Computed values

Calculations on rhombohedral ordered ScTe₀.₅S₀.₅ [No. 160] (-2% biaxial strain parallel to (11-20)) with BEEF-vdW (remark: doubtful: the average over energy may be far from the value at the Fermi level itself, and can even change the other way) yield a density of electronic states g(E) within roughly 0.2 eV on either side of the Fermi level of 0.222 states/eV per atom.
Calculations on orthorhombic zirconium germanide (ZrGe) [No. 63] (+1.5% biaxial strain parallel to (001)) with HSE12 yield a density of electronic states g(E) within roughly 0.2 eV on either side of the Fermi level of 0.254 states/eV per atom, a mean Fermi speed of 5.201 10⁵ m/s, an E(ε) − E(0) of 6.639 meV/atom and a mean biaxial stress (tension positive) of 3.584 GPa.
With optB86b-vdW, we obtain for hexagonal Pt₅In intermetallic [No. 189] a density of electronic states g(E) within roughly 0.2 eV on either side of the Fermi level of 1.091 states/eV per atom.
With HISS, we obtain for tetragonal RuCu₈ intermetallic [No. 139] (P = 12 GPa) a density of electronic states g(E) within roughly 0.2 eV on either side of the Fermi level of 0.271 states/eV per atom.
With r2SCAN+D3(BJ), we obtain for TiSn2Se6 [R-3] (remark: doubtful: it relaxed to a cell whose proportions differ from the given one's by over 8%) a density of electronic states g(E) within roughly 0.2 eV on either side of the Fermi level of 0.182 states/eV per atom, a G_VRH of 17.61 GPa, a Young's modulus E in the Hill approximation of 44.69 GPa, an elastic modulus C11 of 101.4 GPa, an elastic modulus C12 of 31.91 GPa and an elastic modulus C13 of 16.41 GPa.
With hybrid DFT (HSE06), we obtain for monoclinic Eu₄Pt intermetallic [No. 10] a density of electronic states g(E) within roughly 0.2 eV on either side of the Fermi level of 0.615 states/eV per atom, a spin polarization P close to the Fermi level of 31.40 % and a largest on-site spin moment of 6.991 Bohr magnetons.
Calculations on tetragonal InBi intermetallic [No. 129] with WC yield a density of electronic states g(E) within roughly 0.2 eV on either side of the Fermi level of 0.267 states/eV per atom and a mean Fermi speed of 6.655 10⁵ m/s.
With WC, we obtain for Cu3In2 [C2/m] a density of electronic states g(E) within roughly 0.2 eV on either side of the Fermi level of 0.297 states/eV per atom.
Calculations on tetragonal lanthanum ruthenium gallium carbide (LaRu₂Ga₂C) [No. 123] with r2SCAN-L yield a density of electronic states g(E) within roughly 0.2 eV on either side of the Fermi level of 0.570 states/eV per atom.
Calculations on rhombohedral ScGaSb₂Te₆ [No. 160] with DFT-LDA (remark: doubtful) yield a density of electronic states g(E) within roughly 0.2 eV on either side of the Fermi level of 0.347 states/eV per atom.
With optB88-vdW, we obtain for tetragonal CoPtCu intermetallic [No. 129] a density of electronic states g(E) within roughly 0.2 eV on either side of the Fermi level of 0.792 states/eV per atom, a spin polarization P close to the Fermi level of -48.24 % and a largest on-site spin moment of 1.754 Bohr magnetons.
With DFT (r2SCAN), we obtain for A15 Nb₃Ge (ε_[001] = +3%, uniaxial) a density of electronic states g(E) within roughly 0.2 eV on either side of the Fermi level of 1.050 states/eV per atom and a uniaxial stress (+ tensile, − compressive) of 5.032 GPa.
Calculations on Ir2PtCuAl2 [C2] with AM05 yield a density of electronic states g(E) within roughly 0.2 eV on either side of the Fermi level of 0.466 states/eV per atom.
With DFT-LDA, we obtain for D1a MoNi₄ (-3% biaxial strain parallel to (001)) a density of electronic states g(E) within roughly 0.2 eV on either side of the Fermi level of 1.060 states/eV per atom, an E(ε) − E(0) of 21.54 meV/atom and a mean biaxial stress (tension positive) of -10.76 GPa.
With DFT (r2SCAN), we obtain for tetragonal Mg₂ZrPt₃ intermetallic [No. 123] (cell parameters taken from Mg₂TaPt₃) a density of electronic states g(E) within roughly 0.2 eV on either side of the Fermi level of 0.369 states/eV per atom, an unscreened plasma energy averaged over polarisation directions of 5.827 eV, an intraband plasma frequency ωp (E ∥ ab) of 5.767 eV, a c-axis Drude plasma frequency of 5.944 eV, a direction-averaged ρλ of 12.15 10⁻¹⁶ Ω m² and a ρλ perpendicular to the c-axis of 12.04 10⁻¹⁶ Ω m².
With AM05, we obtain for monoclinic palladium boride (Pd₂B) [No. 12] a density of electronic states g(E) within roughly 0.2 eV on either side of the Fermi level of 0.363 states/eV per atom.
With DFT (PBEsol), we obtain for Ru2Al2Ge [P-3m1] a density of electronic states g(E) within roughly 0.2 eV on either side of the Fermi level of 0.497 states/eV per atom, a G_VRH of 72.35 GPa, a Young's modulus E in the Hill approximation of 190.7 GPa, an elastic modulus C11 of 281.6 GPa, an elastic modulus C12 of 145.6 GPa and an elastic modulus C13 of 100.0 GPa.
Calculations on orthorhombic iridium carbide (Ir₂C) [No. 58] with DFT-LDA yield a density of electronic states g(E) within roughly 0.2 eV on either side of the Fermi level of 0.498 states/eV per atom.
With HSE03, we obtain for rhombohedral CoAgCu₃ intermetallic [No. 160] a density of electronic states g(E) within roughly 0.2 eV on either side of the Fermi level of 0.281 states/eV per atom, a spin polarization P close to the Fermi level of -15.45 % and a largest on-site spin moment of 1.950 Bohr magnetons.
Calculations on tetragonal Au₄Li intermetallic [No. 139] (cell parameters taken from Au₄Cu) with hybrid DFT (HSE06) yield a density of electronic states g(E) within roughly 0.2 eV on either side of the Fermi level of 0.253 states/eV per atom.
Calculations on tetragonal ZrAgGa₂ intermetallic [No. 123] with DFT (r2SCAN) yield a density of electronic states g(E) within roughly 0.2 eV on either side of the Fermi level of 0.332 states/eV per atom and a mean Fermi speed of 6.792 10⁵ m/s.
With hybrid DFT (HSE06), we obtain for delta-Pd₂Al₃ (P = 3 GPa) a density of electronic states g(E) within roughly 0.2 eV on either side of the Fermi level of 0.202 states/eV per atom.
As measured, Mg2Ge (Fm-3m) has a shear modulus of 46.9 GPa (single crystal, isotropic average of measured single-crystal elastic constants). With DFT (PBEsol), we obtain for tetragonal magnesium germanide (Mg₂Ge) [No. 129] a density of electronic states g(E) within roughly 0.2 eV on either side of the Fermi level of 0.286 states/eV per atom, a G_VRH of 30.39 GPa, a Young's modulus E in the Hill approximation of 76.49 GPa, a relative energy vs. the Fm-3m polymorph of 73.97 meV/atom, a Hill-averaged Poisson ratio of 0.259 and an aggregate compressional wave velocity VP of 5.302 km s⁻¹.
With mBEEF, we obtain for trigonal vanadium telluride (VTe₂) [No. 164] (applied [1-100]–[0001] shear of +3.6%) (remark: doubtful: the cells may be in different spin or electronic states, so their differences needn't come from the stated change) a density of electronic states g(E) within roughly 0.2 eV on either side of the Fermi level of 0.648 states/eV per atom, a mean Fermi speed of 2.833 10⁵ m/s, a spin polarization P close to the Fermi level of 63.38 % and a largest on-site spin moment of 1.826 Bohr magnetons.
With DFT (r2SCAN), we obtain for tetragonal Ti₂MoAl intermetallic [No. 123] a density of electronic states g(E) within roughly 0.2 eV on either side of the Fermi level of 0.610 states/eV per atom, a mean Fermi speed of 3.811 10⁵ m/s, a G_VRH of 62.61 GPa, a Young's modulus E in the Hill approximation of 164.1 GPa, an elastic modulus C11 of 239.0 GPa and an elastic modulus C12 of 110.6 GPa.
Calculations on tetragonal strontium germanide (SrGe₂) [No. 141] with DFT-LDA yield a density of electronic states g(E) within roughly 0.2 eV on either side of the Fermi level of 0.352 states/eV per atom.
Calculations on tetragonal barium chromium oxide (Ba₂CrO₄) [No. 139] with AM05 yield a density of electronic states g(E) within roughly 0.2 eV on either side of the Fermi level of 0.448 states/eV per atom, a spin polarization P close to the Fermi level of 96.03 % and a largest on-site spin moment of 1.831 Bohr magnetons.
Calculations on hcp Al [No. 194] (applied [1-100]–[0001] shear of +3.6%) with hybrid DFT (HSE06) yield a density of electronic states g(E) within roughly 0.2 eV on either side of the Fermi level of 0.371 states/eV per atom, a mean Fermi speed of 16.15 10⁵ m/s and a shearing stress of 0.646 GPa.
With DFT (r2SCAN), we obtain for orthorhombic Nb₃Ti₂Mo intermetallic [No. 38] a density of electronic states g(E) within roughly 0.2 eV on either side of the Fermi level of 1.517 states/eV per atom, an unscreened plasma energy averaged over polarisation directions of 5.118 eV and a direction-averaged ρλ of 6.822 10⁻¹⁶ Ω m².
Calculations on tetragonal ordered Hg₀.₅Zn₀.₅SnBi₂ [No. 82] with HSEsol yield a density of electronic states g(E) within roughly 0.2 eV on either side of the Fermi level of 0.050 states/eV per atom.
Calculations on Cu2HgPbTe4 [I-42m] with DFT (r2SCAN) yield a density of electronic states g(E) within roughly 0.2 eV on either side of the Fermi level of 0.239 states/eV per atom.
Calculations on monoclinic LaCoAl intermetallic [No. 12] with LAK yield a density of electronic states g(E) within roughly 0.2 eV on either side of the Fermi level of 0.576 states/eV per atom.